Crystal & Symmetry & Case & Functional & Result & expt. \\
\hline
CdZn3Se2Te2 & R3m & +2.25% uniaxial strain along [11-20] & Stillinger-Weber (force field) & V/N 26.9 Å³/atom & - \\
niobium dioxyfluoride (NbO2F) & Imma & - & HISS & computed minimum direct band gap 4.209 eV & NbO2F (alloy, Pm-3m): band gap = 3.2 eV \\